Compound & Symmetry & System & experiment & Functional & Remark & Result \\
\hline
Co$_3$Cu$_3$Al$_2$ & R$\bar{3}$m & - & - & SevenNet-l3i5 (machine-learned potential) & without LO-TO splitting & highest-frequency Γ mode without LO–TO splitting 326 cm-1 \\
CoPd3Si4 & Pm & - & - & PET-OMat-S (machine-learned potential) & - & atomic volume 14 Å³ per atom \\
NaCl-type calcium monoselenide & - & - & band gap 3.85 eV & GW (G₀W₀@PBE) & - & theoretical VBM–CBM gap 3.7 eV \\
TiWO$_5$ & I4mm & under 20 GPa pressure & - & GGA-PBEsol & - & lattice parameter along the a axis 5.129 Å; unit cell dimension c 7.542 Å; density 5.218 g/cm³; ⟨d$_{NN}$⟩ 1.792 Å; average of the 5 shortest interatomic distances from the Ti site 1.823 Å \\